Computed values

The (010) surface of SnPb2Mg3Se6 (space group C2/m) (12.4 Å film) was studied in DFT (PBE), where its surface energy equals 0.36 J/m². Within PBE+D3(BJ), As substituting for Te in trigonal Te (space group P3121) (under +1.2% of biaxial strain in the (0001) plane, 1 in 27) is found to have a lattice constant a of 4.367 Å, a lattice constant c of 5.825 Å, a mean distance from the doped site to its 2 nearest neighbours of 2.708 Å and a change in volume per atom of -2.046 %. chalcopyrite AgGaS2 (space group I-42d) was studied in DFT (PBEsol), where its calculated band gap equals 0.83 eV. In experiments on it, the band gap is 2.69 eV (chalcopyrite, 300 K, direct). A (11-20) slab of GaAlO3 (space group #148) (thickness t = 4.9 Å) was studied in DFT (PBE), where its ionization potential equals 6.74 eV. A (110) slab of CsTlClBr (space group #99) (thickness t = 13.7 Å) was studied in HSE06@PBE, where its calculated band gap equals 4.09 eV. Within DFT (PBE), CsKSe3 (space group #36) is found to have a mean electron mass of 0.58 electron masses. Neutral Se on the W site (next to 6 Se) in W2SSe3 (space group #156) (24-atom simulation cell) was studied in DFT (PBE), where its net spin moment of the cell equals 0.000 μB and its largest spin moment on one atom equals 0.000 μB. Within DFT (LDA), NiPt (space group #166) is found to have a net moment of 0.42 μB per atom. Experiment gives NiPt (disordered, Fm-3m) a saturation moment per atom of 0.25 μB (disordered, vibrating sample magnetometer). Bi7Sb (space group #6) (dopant pair: middle) was studied in DFT (LDA) (remark: doubtful: it includes the strain energy of another functional's geometry), where its interaction energy of the pair (negative for attraction) equals -0.012 eV. A (100) slab of Sr2TiSnO6 (space group #87) (thickness t = 5.6 Å) was studied in DFT (PBEsol), where its electron affinity equals 2.44 eV. Within SevenNet-0 (machine-learned potential), a neutral N vacancy (site 5 of 8) in GeSi2N4 (space group #6) (28-atom supercell, referenced to the pure elements) is found to have a defect formation energy of 4.14 eV. Si5C (space group I-4m2) was studied in r2SCAN+rVV10, where its volume equals 16.4 Å³ per atom. Within DFT (PBEsol), S incorporated on the P sublattice in Ga2Al2N3P (space group #156) (1 out of 4) is found to have a substitution energy of -0.34 eV. Within PBE+D3(BJ), a 2D form of skippenite (Bi2Se2Te) (space group #166) (N = 2 layers) is found to have an electron affinity of 4.78 eV. Within DFT (LDA), a 2D form of InTe (space group #187) (N = 2 layers) is found to have a calculated band gap of 0.97 eV. Measurements on InTe (P63/mmc) find a band gap of 2.1 eV (film, 1 layer, scanning tunnelling spectroscopy). Neutral Te on the Ta site in TaMoS2Te2 (space group #187) (24-atom simulation cell) was studied in PBE+D3(BJ), where its mean outward shift of the defect site's first shell of neighbours equals 0.149 Å and its largest shift of a host atom equals 0.152 Å. Within DFT (LDA), a neutral S vacancy (next to 1 Cd and 3 Zn) in MgCdZn2S4 (space group #156) (32-atom supercell, referenced to the pure elements) (remark: doubtful: it includes the strain energy of another functional's geometry) is found to have a defect formation energy of 3.83 eV. SiGe (space group #44) was studied in DFT (PBE), where its lattice constant a equals 3.971 Å, its lattice constant b equals 3.974 Å and its lattice constant c equals 28.01 Å. The (100) surface of GaAl4Sb5 (space group Imm2) (8.7 Å film) was studied in DFT (PBEsol), where its electron affinity equals 4.19 eV. A (11-20) slab of CdMnSeTe (space group #160) (thickness t = 6.5 Å) was studied in DFT (PBEsol) (remark: not the ground state), where its surface energy equals 0.35 J/m². Within GFN1-xTB (tight binding), NbWS2Se2 (space group #156) is found to have a density of states within about 0.4 eV of the Fermi level of 0.544 states/eV per atom. Within BLYP, a (001) slab of FeB-type TiSi (thickness t = 10.0 Å) is found to have a work function of 3.75 eV. Within DFT (PBE), a (11-20) slab of GaAlP2 (space group #156) (thickness t = 7.8 Å) is found to have a mean distance to the nearest neighbour of 2.339 Å, a distance between the film's outermost nuclei of 6.190 Å and a shortest distance between two atoms of 2.314 Å. Hf2Zr2S4TeSe3 (space group #1) was studied in rSCAN (remark: doubtful: it includes the strain energy of another functional's geometry), where its energy of formation equals -1.28 eV per atom. Within PET-OMat-S (machine-learned potential), a (10-10) slab of Ta2VC3 (space group #164) (thickness t = 5.4 Å) is found to have a surface energy of 3.02 J/m². Within SevenNet-0 (machine-learned potential), a (010) slab of TaW6 (space group #69) (thickness t = 4.5 Å) is found to have a surface energy of 2.88 J/m². Within DFT (LDA), a (11-20) slab of Si2GeSn (space group #160) (slab thickness 6.1 Å, H-passivated) is found to have an electron affinity of 3.49 eV. A sheet of CdTeMoO6 (space group P-421m) (2 layers) was studied in r2SCAN+rVV10, where its electron affinity equals 4.84 eV. Within DFT (r2SCAN), Sn incorporated on the Al sublattice (next to 2 As and 2 P) in Al3PAs2 (space group #44) (1 out of 15) (remark: doubtful) is found to have a substitution energy of 2.14 eV. Li2PbTa2O7 (space group #139) was studied in DFT (PBEsol), where its lattice constant a equals 3.959 Å and its lattice constant c equals 18.12 Å. Within hybrid DFT (HSE06), a sheet of CdCl2-type CoCl2 (space group R-3m) (4 layers) is found to have an electron affinity of 4.07 eV. A (010) slab of Ga5As4Sb (space group #44) (thickness t = 10.2 Å) was studied in DFT (PBEsol), where its calculated band gap equals 0.30 eV.